Computed values

At the rev-vdW-DF2 level, a sheet of α-GeSe in Pnma (2 layers) shows an electron affinity of 3.70 eV. In experiments on GeSe (Pnma), the electron affinity is 4.27 eV (ionisation energy less the band gap).

According to r2SCAN, a sheet of In2SeS has an electron affinity of 4.19 eV.

At the PBEsol level, the (11-20) surface plane of CdZn4Te5 in R3m (thickness t = 4.3 Å) shows an electron affinity of 3.11 eV.

At the HSE06 level, the (11-20) surface plane of copper chromium disulfide in R3m (thickness t = 7.0 Å) shows an electron affinity of 4.87 eV.

At the PBE level, the (11-20) surface of Si2GeSn in R3m (10.2 Å film, hydrogen-capped) shows an electron affinity of 3.55 eV.

At the LDA level, the (11-20) surface of MgZnO2 in R-3m (4.5 Å film) shows an electron affinity of 4.26 eV.

At the PBE+D3(BJ) level, the (1 1 0) surface plane of lithium zinc nitride in F-43m (thickness t = 6.9 Å) shows an electron affinity of 2.35 eV.

According to HSE06@PBE, the (11-20) surface of MgZn3O4 in P3m1 (4.9 Å film) has an electron affinity of 3.66 eV.

According to RPBE, the (001) surface of GeSiO4 in P21/c (9.4 Å film) has an electron affinity of 4.27 eV.

According to HSE06, a (100) film of ScIn3Te4 (about 8 Å thick, with Se for the outermost Te) has an electron affinity of 4.51 eV.

According to PBE, the (11-20) surface plane of GaTaC2 in R3m (thickness t = 5.2 Å) has an electron affinity of 3.87 eV.

According to PBEsol, a (100)-oriented film of Mg3H2Cl4 (~7 Å thick, indexed on the ordered crystal's axes, outermost Cl replaced by Br) has an electron affinity of 3.05 eV.

At the PBEsol level, the (010) surface of CdAs in Pbca (7.8 Å film) shows an electron affinity of 3.94 eV.

According to HSE06@PBE, a two-dimensional crystal of LiInBr2I2 in P2/m (1L nanosheet) has an electron affinity of 4.76 eV.

According to PBEsol, the (11-20) surface plane of HgZnSe2 in R3m (thickness t = 4.1 Å) has an electron affinity of 3.95 eV.

At the vdW-DF-C09 level, a two-dimensional crystal of WMoS2Te2 in Cm (1L nanosheet) (remark: doubtful) shows an electron affinity of 4.72 eV.

At the r2SCAN level, the (0 1 0) surface plane of Ge3Sn in P21/m (H-capped slab of thickness 8.2 Å) shows an electron affinity of 3.43 eV.

According to RPBE+D3, a (11-20) film of CdHgS2 (about 8 Å thick ({110} on the underlying cubic axes), with Te for the outermost S) has an electron affinity of 3.98 eV.

According to PBE+D3(BJ), the (1 1 0) surface plane of CaGeN2 in I-42d (thickness t = 7.7 Å) has an electron affinity of 2.47 eV.

According to PBE, the (11-20) surface plane of Zn5Se2Te3 in R3m (thickness t = 4.2 Å) has an electron affinity of 3.02 eV.

At the HSE03 level, the (010) surface of Ge2STe in Cm (17.9 Å film) shows an electron affinity of 4.01 eV.

At the PBE+D3 level, the (11-20) surface plane of GaAl2Sb3 in P3m1 (thickness t = 6.6 Å) shows an electron affinity of 4.72 eV.

At the PBE+D3 level, the (11-20) surface of Na6SbBi in P-6m2 (5.4 Å film) shows an electron affinity of 1.89 eV.

According to PBEsol, the (11-20) surface of CdSiCTe in P3m1 (7.7 Å film) has an electron affinity of 4.29 eV.

At the LDA level, the (100) surface of HfO2 in Pca21 (7.8 Å film) (remark: doubtful: a label or description may not fit the structure that was computed) shows an electron affinity of 3.49 eV. Experiment gives HfO2 (phase not stated) an electron affinity of 2.7 eV.

According to PBE, the (0 1 0) surface plane of SnSiO4 in Cmmm (thickness t = 9.7 Å) has an electron affinity of 5.56 eV.

According to revPBE+D3(BJ), the (0 1 0) surface plane of Li2GaAlO4 in C2/m (thickness t = 7.1 Å) has an electron affinity of 3.14 eV.

At the HSE06 level, the (11-20) surface of SrLi4CTe in R3m (6.4 Å film) (remark: doubtful: the cells may differ in a second way, such as a distortion that only some of them made, so their differences needn't come from the stated change) shows an electron affinity of 2.62 eV.

At the PBEsol level, the (0 1 0) surface plane of BaSrZn2O2S2 in Amm2 (thickness t = 3.9 Å) shows an electron affinity of 2.38 eV.

According to HSE06@PBE, a sheet of HfPtS2Se2 in Pm (2 layers) (remark: doubtful) has an electron affinity of 5.30 eV.

According to r2SCAN+D3(BJ), a two-dimensional crystal of SnSSe in P3m1 (4L) (remark: doubtful) has an electron affinity of 5.58 eV.

According to PBE0@PBE, a sheet of PbSnO2 in P4/nmm (1 layer) (remark: doubtful) has an electron affinity of 1.25 eV.